Within DFT (PBEsol), CuNi [No. 194] is found to have an atomic volume of 10.7 A^3/atom.

Within PBE+U, F12Fe3Rb2Zn [No. 12] is found to have an atomic volume of 16.3 A^3/atom.

MgO3Zn2 [No. 119] ((001) plane strained biaxially by +2.4%) was studied in revPBE, where its atomic volume equals 12.7 A^3/atom.

Cu2GeO6Sn [No. 146] was studied in SevenNet-0 (machine-learned potential), where its atomic volume equals 11.2 A^3/atom.

When O2Si (P3121) is measured, the volume is 12.55 Å³/atom (diffraction). Within DFT (PBE), alpha-quartz O2Si is found to have an atomic volume of 12.6 A^3/atom.

Within DFT (PBE), GaInPSb [No. 156] is found to have an atomic volume of 28.1 A^3/atom.

In the lab, HfSiO4 (I41/amd) shows a volume of 10.73 Å³/atom (diffraction). HfSiO4 [P21/c] was studied in DFT (PBEsol), where its atomic volume equals 9.9 A^3/atom.

Within r2SCAN meta-GGA, Ag5In3O4 [No. 12] (remark: doubtful: it relaxed to a cell whose proportions differ from the given one's by over 8%) is found to have an atomic volume of 19.2 A^3/atom.

In the lab, FNa (Fm-3m) at ambient pressure shows a volume of 12.44 Å³/atom (303 K, diffraction). rock salt FNa [No. 225] (under 8 GPa pressure) was studied in MACE-MPA-0 (machine-learned potential), where its atomic volume equals 11.3 A^3/atom.

Within PET-OMat-S (machine-learned potential), SnGeN2 [I-42d] (at 3 GPa) is found to have an atomic volume of 14.4 A^3/atom.

Within EAM (force field), MoW [No. 67] ((001) plane strained biaxially by -1.5%) is found to have an atomic volume of 15.5 A^3/atom.

FePd2Pt [No. 69] (without spin polarization) was studied in DFT (PBE), where its atomic volume equals 14.2 A^3/atom.

LuCuCr3O8 [P3m1] was studied in PBE+U, where its atomic volume equals 11.6 A^3/atom.

GaIn2LuO6 [No. 187] was studied in r2SCAN meta-GGA, where its atomic volume equals 12.8 A^3/atom.

Experimentally, ScSe (Fm-3m) has a volume of 20.09 Å³/atom (diffraction). Within DFT (PBEsol), rock-salt ScSe [Fm-3m] is found to have an atomic volume of 19.6 A^3/atom.

Cd2MgSe4Zn [No. 82] ((001) plane strained biaxially by -1.2%) was studied in DFT (PBE), where its atomic volume equals 27.1 A^3/atom.